With PBEsol, we obtain for hexagonal sodium antimonide (at 4 GPa) an average volume per atom of 24.9 Å³ per atom. Experiment gives Na3Sb (P63/mmc) at ambient pressure a volume of 29.48 Å³/atom (diffraction).
With PBEsol+D3(BJ), we obtain for CdHgSe2 (space group P4/mmm) an electronic density of states near the Fermi level (within about 0.2 eV) of 0.325 states/eV per atom and a ⟨vF⟩ of 6.469 10⁵ m/s.
Calculations on the yttrium scandium indium nitride YScInN3 (space group P3m1) (-3% biaxial strain in the (0001) plane, other dimensions held) with HSE06 yield a computed Eg (direct) of 2.961 eV.
With PBEsol, we obtain for La2NiGa intermetallic (space group P4/mmm) a bulk modulus of 64 GPa.
With PBEsol, we obtain for Ga2AlPAs2 (space group I-4m2) (+1.6% biaxial strain in the (001) plane) a softest optical mode frequency at q = 0 (negative if unstable) of 79.92 cm^-1, a directionally averaged lattice thermal conductivity κL at room temperature of 34.53 W/m·K, a basal-plane (⊥ c) lattice thermal conductivity at room temperature of 39.05 W/m·K and a mean phonon thermal conductivity κph at room temperature, excluding phonon-isotope scattering of 35.30 W/m·K.
With r²SCAN, we obtain for the copper zinc arsenide CuZnAs (space group P6_3mc) (+2.4% biaxial strain in the (11-20) plane) a strain along the (11-20) plane normal of -1.930 %.
Calculations on Li2H4O2BrI (space group Pmm2) with r2SCAN+D3(BJ) yield an ε(0) of 11.7.
Calculations on Au2AgAl intermetallic (space group P4/mmm) with PBEsol yield a bulk modulus of 141 GPa.